Sb2TeBr [No. 166] by r2SCAN+rVV10 → average volume per atom 33 A^3/atom
NiRhAs [No. 129] by r2SCAN → average volume per atom 13 A^3/atom [measured: volume 13.05 Å³/atom (diffraction)]
Sr2Cd6In [No. 164] by r2SCAN → average volume per atom 26 A^3/atom
Sc5SbS4 [Immm] by r2SCAN → average volume per atom 19 A^3/atom